DFT results

Crystal, Space group, System, Theory, Remark, Result, experimental value
Nb2Cu3Ni, "P63/mmc, hexagonal", -, MACE-MPA-0 (machine-learned potential), without LO-TO splitting, highest-frequency Γ mode without LO–TO splitting 320 cm⁻¹, -
BaCoS2O8, "R-3, rhombohedral", -, PBEsol, -, net spin moment 0.2 μB/atom, -
ordered Mg0.5Cd0.5S, "P4/mmm, tetragonal", -, HSE06, -, theoretical smallest valence-to-conduction band gap at the same k-point 2.503 eV; Hill shear modulus 44.43 GPa; Hill-averaged Young's modulus 112.7 GPa; elastic constant C11 141.2 GPa; elastic constant C12 50.11 GPa; elastic constant C13 51.61 GPa, -
TiCo2Sn, "P4/mmm, tetragonal", (001) in-plane biaxial strain of -0.5%, r2SCAN, -, ε⊥ (normal to the (001) plane) 0.387 %, -
CaCoNiGe2, "P42/mmc, tetragonal", -, HSE06, -, net spin moment 0.3 μB/atom, -
Bi2Te3, "Fdd2, orthorhombic", -, B1WC, -, theoretical smallest valence-to-conduction band gap at the same k-point 0.982 eV, Bi2Te3 (R-3m): smallest direct gap 0.18 eV
SiO2, P21/c, -2% biaxial strain in the (001) plane, PBEsol0, -, theoretical smallest valence-to-conduction band gap at the same k-point 8.285 eV, "unstrained SiO2 (P42/mnm): optical gap 8.75 eV (single crystal, 290 K, optical absorption threshold)"
Ni2Co7, "Immm, orthorhombic", keeping the Ni2Cu7 lattice, r2SCAN, -, average DOS within approximately ±0.2 eV of the Fermi level 0.828 states/eV per atom; DOS spin polarization near EF -68.58 %; maximum local spin moment 2.009 Bohr magnetons, -
Co5Ni3, "I-4m2, tetragonal", -, EAM (force field), -, bulk modulus K 179 GPa, -
C4H7BrINTe2, "Cc, monoclinic", "under uniaxial strain of +2% in the [001] direction, other dimensions fixed", r2SCAN, "doubtful: a control may not isolate what it is meant to, or may not be quite as described", orientationally averaged effective hole mass (harmonic average) 2.220 m0, -
MoSn3S7Te, "P3m1, trigonal", -, optB88-vdW, -, theoretical energy band gap 0.0 eV, -
ordered CdSe0.2Te0.8, "I-4, tetragonal", strained +2.25% in shear between [110] and [001], r2SCAN, -, average distance from each atom to its closest neighbor 2.752 Å; shortest Cd–neighbor distance in the first coordination shell 2.674 Å; maximum distance from Cd to its first-shell neighbors 2.850 Å, -
Sc4Te3Se, Cmmm, Imma order with 42% unlike pairs, PET-MAD-S 1.6 (machine-learned potential), -, Hill shear modulus 33.49 GPa; Hill-averaged Young's modulus 86.39 GPa; ω_max(Γ) of the simulation cell 241.9 cm⁻¹; E − E(Cmmm ordering) 0.116 meV atom⁻¹; VRH Poisson's ratio 0.290; vL (polycrystal) 4.526 km s⁻¹, -
LaYCu4Si4, "Cmmm, orthorhombic", -, r²SCAN+rVV10, -, average DOS within approximately ±0.2 eV of the Fermi level 0.237 states/eV per atom, -
tetragonal CHN, "I4mm, tetragonal", 2 GPa, HSE06+D3, without LO-TO splitting, highest-frequency Γ mode without LO–TO splitting 3197 cm⁻¹, -
ordered Si0.5Ge0.5, "Pmma, orthorhombic", -, GFN1-xTB (tight binding), -, E − E(P4322 ordering) 0.615 meV atom⁻¹, -